Cd(C6H4N5)2·2H2O (P21/c): calculated and measured properties

Volume
- calculated, r2SCAN+rVV10: 9.54 Å³/atom
- lab: 9.88 Å³/atom (296 K, diffraction)